Simulation summary

Within HSE06, LaLu3Se4F4 (Imm2) is found to have a ΔEf of -3.03 eV atom⁻¹.
Within LDA, La3Au3Bi2SbH3 (R3) is found to have a ΔEf of -0.74 eV atom⁻¹.
MgSc2Sn (P4/mmm) was studied in HSE06, where its ΔEf equals -0.45 eV atom⁻¹.
TaPdRhAl (I4/mmm) was studied in SCAN+rVV10, where its ΔEf equals -0.84 eV atom⁻¹.
Sc3GeS2 (P-3m1) was studied in r2SCAN, where its ΔEf equals -1.75 eV atom⁻¹.
TiRuRhGe (F-43m) was studied in HSE06, where its ΔEf equals -0.85 eV atom⁻¹.
Within r2SCAN, Cu8Ag (I4/mmm) is found to have a ΔEf of 0.05 eV atom⁻¹.
HfV2CN2 (I4mm) was studied in r2SCAN, where its ΔEf equals -1.18 eV atom⁻¹.
Within PBEsol, BaSrYAsO6 (F-43m) is found to have a ΔEf of -2.69 eV atom⁻¹.
Within PBEsol, Ga2SeSTe (Cc) is found to have a ΔEf of -0.52 eV atom⁻¹.
LaMoN3 (Ama2) was studied in SCAN+rVV10, where its ΔEf equals -1.16 eV atom⁻¹.
ordered PbSnS0.5Se1.5 (Pmm2) was studied in r2SCAN+SOC, where its ΔEf equals -0.48 eV atom⁻¹.
Within optB88-vdW, Y2AsN (P4/mmm) is found to have a ΔEf of -1.36 eV atom⁻¹.
AuSbAs2 (I-42d) was studied in MACE-MPA-0 (machine-learned potential), where its ΔEf equals 0.08 eV atom⁻¹.
IrPdGeSi (Pmn21) was studied in BEEF-vdW, where its ΔEf equals -0.46 eV atom⁻¹.
HfTiSi (I4/mmm) was studied in HSE06, where its ΔEf equals -0.77 eV atom⁻¹.
Within PBEsol+D3, MgAl2Se4 (R-3m) is found to have a ΔEf of -0.97 eV atom⁻¹.
ordered BaW0.5Mo0.5O4 (I-4) was studied in PBEsol, where its ΔEf equals -2.65 eV atom⁻¹.
Within r2SCAN+D3(BJ)-ATM, CsKAuP (P21/m) is found to have a ΔEf of -0.58 eV atom⁻¹.
Within LDA, ScIn5N6 (P-4m2) (remark: doubtful: it includes the strain energy of another functional's geometry) is found to have a ΔEf of -0.62 eV atom⁻¹.
In3Al2N3As2 (R3m) was studied in PET-OMat-S (machine-learned potential), where its ΔEf equals -0.11 eV atom⁻¹.
Within SevenNet-0 (machine-learned potential), Sc3Zn2In (P4/mmm) is found to have a ΔEf of -0.43 eV atom⁻¹.
Within r2SCAN+SOC, BaGeS2 (Pm) (remark: doubtful: it includes the strain energy of another functional's geometry) is found to have a ΔEf of -1.40 eV atom⁻¹.
Within MACE-MPA-0 (machine-learned potential), PtGe (P213) is found to have a ΔEf of -0.29 eV atom⁻¹. Measurements on PtGe (Pnma) find a formation enthalpy of -91 kJ/mol (by direct synthesis calorimetry).
Within LDA, Sb2Se3S (Cm) (remark: doubtful: it includes the strain energy of another functional's geometry) is found to have a ΔEf of -0.20 eV atom⁻¹.
CdGePAs (I212121) was studied in PET-OMAD-S (machine-learned potential), where its ΔEf equals -0.07 eV atom⁻¹.
Within LDA, BaAlGa2Si (I4mm) is found to have a ΔEf of -0.37 eV atom⁻¹.
Within LAK, AgIn2SbTe2 (I-4m2) is found to have a ΔEf of -0.40 eV atom⁻¹.
SnSiGe5C (Pm) was studied in HSE06, where its ΔEf equals 0.36 eV atom⁻¹.
Within AM05, MgRuAgSi (F-43m) is found to have a ΔEf of -0.07 eV atom⁻¹.
Within SevenNet-0 (machine-learned potential), Nb2Mo2CN3 (P2/m) is found to have a ΔEf of -0.51 eV atom⁻¹.
Within MS2, CaTiIr2 (P4/mmm) (remark: doubtful: it includes the strain energy of another functional's geometry) is found to have a ΔEf of -0.52 eV atom⁻¹.